Computed values

wurtzite BP; HSE06 with spin-orbit coupling; calculated VBM–CBM gap 1.67 eV; vs experiment: BP (F-43m): band gap 2.0 eV (300 K)
Ir₆Y₇ (P4/mmm); r2SCAN; heat of formation -0.80 eV atom⁻¹